First-principles data

[DFT-PBEsol] Nb3B4 (space group Immm), +3% shear strain between [010] and [001]: lowest q = 0 optical phonon frequency ν_opt (minus sign if imaginary) = 199.7 cm-1
[DFT-r2SCAN] La4C4S3O (space group Cm): average electron effective mass = 2.31 m₀
[DFT-HSE06] N4Sc3Ti (space group Cmmm): cell volume per atom = 11 Å^3/atom
[PET-OMAD-S+D3(BJ) (machine-learned potential)] S7Se3Sn3Ti2 (space group P3m1), +1.5% [11-20] uniaxial strain: cell volume per atom = 20 Å^3/atom
[WC] AgCoP (space group F-43m): calculated Eg = 0.0 eV
[DFT-PBEsol] AsCu3S4 (space group P-43m), biaxially strained by +1% in the (111) plane: calculated Eg = 0.0 eV; vs observed: unstrained AsCu3S4 (Pmn21): band gap 1.24 eV
[PBEsol+DMFT] Ag3Nb (space group P4/nmm): largest long-lived d-shell local moment in the paramagnetic state = 0.170 Bohr magnetons, largest instantaneous d-shell moment m_inst = 1.769 Bohr magnetons, quasiparticle mass renormalization = 1.108
[DFT-r2SCAN] AsCaP3Pd2 (space group Imm2): cell volume per atom = 20 Å^3/atom
[DFT-r2SCAN] CTGS (Ca3Ga3O14Si2Ta): lowest q = 0 optical phonon frequency ν_opt (minus sign if imaginary) = 46.45 cm-1, mean electronic dielectric constant ε∞ = 3.275, n_avg (long-wavelength limit, mean over directions) = 1.810, linear birefringence (e-ray index minus o-ray index) = 0.068
[DFT-r2SCAN] CsSrBiBr6 (space group P312), -0.8% biaxial strain in the (11-20) plane: calculated Eg = 4.0 eV
[DFT-PBEsol] Mg2S3SeZn2 (space group C2): static εr = 8
[PET-OMAD-S (machine-learned potential)] B3CTi2Zr4 (space group C2): bulk modulus B0 = 124 GPa